compound; symmetry; system; functional; V/N [Å³ per atom]; observed
MgPbO2; P4/nmm; -1.6% uniaxial strain along [001]; DFT (PBEsol); 17.8; -
α-TiNBr; Pmmn; -; PET-OMAD-S+D3(BJ) (machine-learned potential); 17.0; volume 18.26 Å³/atom (diffraction)
tetragonal LaAgV2O6; P4/mmm; at p = 8 GPa; MACE-MPA-0 (machine-learned potential); 11.4; -
tetragonal SrCo2As2; I4/mmm; -; DFT (PBE); 18.3; -